Within GGA-PBE, GeLiMnNi in F-43m is found to have a heat of formation of -0.24 eV per atom.
RhV2O5F in Pmn21 was studied in r²SCAN, where its formation energy with respect to competing phases equals 25 meV/atom and its electronic density of states at the Fermi level N(E_F) equals 0.08 per eV per atom.
CoF2·2H2O in C2/m was studied in r2SCAN+rVV10, where its volume equals 8.1 Å^3/atom.
CrMo2O8Tl in Pnma was studied in r2SCAN+U (remark: the magnetic order is undecided), where its maximum on-site magnetic moment equals 2.36 μB, its magnetization equals 0.00 T and its energy advantage of parallel spin alignment over the best alternative arrangement equals -4 meV per magnetic atom.
BaCu2O4 in Fmmm was studied in r²SCAN, where its density equals 4.98 g/cm³, its formation energy with respect to competing phases equals -64 meV/atom and its cohesive energy per atom equals 4.47 eV per atom.
Within r²SCAN, K2NiF4-type CoO4Sr2 is found to have a net spin moment of 0.29 μ_B/atom.
Within HSE06, Cs2GaAlH4 in Pmc21 is found to have a theoretical smallest direct gap of 1.51 eV.
Within r²SCAN, Co12Fe2La2Zn3 in R3m is found to have a maximum on-site magnetic moment of 2.94 μB, a magnetization of 1.10 T, a spin polarization ratio at the Fermi energy (absolute value) of 50 % and an energy advantage of parallel spin alignment over the best alternative arrangement of 96 meV per magnetic atom.
Within r2SCAN+rVV10, rock-salt thallium monochloride is found to have a volume of 32.2 Å^3/atom. Experimentally, TlCl (Pm-3m) has a volume of 29.68 Å³/atom (diffraction).
lithium metahafnate (Li2HfO3) in C2/c (compare: structure) was studied in RPBE against the same structure, where its ΔE (RPBE) relative to the lower-lying structure in the trial report equals 8 meV/atom.
AgKTe in P63/mmc was studied in HSEsol, where its net spin moment equals 0.00 μ_B/atom.
Mn2Sb2Zn in P42/nmc was studied in r2SCAN+rVV10, where its net spin moment equals 0.00 μ_B/atom.
BeCoOs in Imma was studied in r²SCAN, where its theoretical VBM–CBM gap equals 0.00 eV.
Within r2SCAN+U, FeLiMn2O4 in Pmn21 is found to have a net spin moment of 0.62 μ_B/atom.
ordered Sr0.5Ca0.5 in P-6m2 was studied in GGA-PBE, where its volume equals 48.6 Å^3/atom.
strontium carbonate (SrCO3) in P213 was studied in r²SCAN, where its net spin moment equals 0.00 μ_B/atom.